First-principles data

| Formula | Space group | Case | Functional | Remark | Result | measured |
|---|---|---|---|---|---|---|
| inverse spinel zinc orthostannate | Imma | - | r2SCAN | doubtful | hole effective mass m_h* harmonically averaged over directions 1.721 m_e | - |
| GeP | - | sheet, -0.5% biaxial strain in its plane | PBEsol | - | hole effective mass m_h* harmonically averaged over directions 0.370 m_e; strain energy 0.521 meV atom⁻¹; avg. in-plane σ_2D (tension > 0) -0.507 N/m | - |
| Li₈GeO₆ | P6₃cm | +0.5% strain applied along the [1-100] axis | PBEsol | - | hole effective mass m_h* harmonically averaged over directions 2.227 m_e; strain energy 0.084 meV atom⁻¹; uniaxial stress (+ tensile, − compressive) 0.609 GPa | - |
| Na₂Ba₂H₃F₃ | P-4m2 | at 3 GPa | mBJ | doubtful | hole effective mass m_h* harmonically averaged over directions 2.748 m_e | - |
| ScAlIn₂O₆ | R3 | -1.5% strain applied along the [0001] axis | PBEsol | doubtful | hole effective mass m_h* harmonically averaged over directions 3.055 m_e | - |
| ScInN₂ | C2/m | -0.8% strain applied along the [001] axis | LDA | doubtful | hole effective mass m_h* harmonically averaged over directions 0.578 m_e | - |
| α-manganese(II) sulfate | - | under biaxial strain of +1.5% in the (100) plane | LDA | - | hole effective mass m_h* harmonically averaged over directions 1.230 m_e; largest local magnetic moment (spin contribution) 4.834 μB | unstrained MnSO4 (Cmcm): ordered moment = 4.8 μB (for Mn, 4.2 K, neutron powder diffraction) |
| RbLiTa₂O₆ | R32 | - | PBE | - | hole effective mass m_h* harmonically averaged over directions 1.925 m_e | - |
| Sr₂HfTiO₆ | P4/m | under biaxial strain of +1.5% in the (001) plane | PBE | - | hole effective mass m_h* harmonically averaged over directions 1.288 m_e; strain energy 4.967 meV atom⁻¹; mean in-plane normal stress in the tension-positive convention 4.268 GPa | - |
| Ba2SnTiO6 | P4/mmm | +1% biaxial strain in the (110) plane | PBE | doubtful | hole effective mass m_h* harmonically averaged over directions 1.177 m_e | - |
| CdPbO2 | P4mm | at 1.5 GPa | GLLB-SC | - | hole effective mass m_h* harmonically averaged over directions 0.610 m_e | - |
| InGaS₂ | R3m | - | PBE+D3(BJ) | - | hole effective mass m_h* harmonically averaged over directions 0.307 m_e | - |
| Sn₂SSe₃ | P-3m1 | - | PBE+D3 | - | hole effective mass m_h* harmonically averaged over directions 0.613 m_e | - |
| Al2SbAs | Ima2 | - | PBEsol | - | hole effective mass m_h* harmonically averaged over directions 0.187 m_e; relative energy E_rel (reference: P-4m2 ordering) 3.361 meV atom⁻¹ | - |
| TiSiC₂ | R3m | -0.8% strain applied along the [0001] axis | PBEsol | - | hole effective mass m_h* harmonically averaged over directions 1.379 m_e; strain energy 0.757 meV atom⁻¹; uniaxial stress (+ tensile, − compressive) -2.619 GPa | - |
| In₃AlGa₂P₆ | P31m | under biaxial strain of -1% in the (0001) plane | PBEsol | - | hole effective mass m_h* harmonically averaged over directions 0.246 m_e; strain energy 2.255 meV atom⁻¹; mean in-plane normal stress in the tension-positive convention -1.627 GPa | - |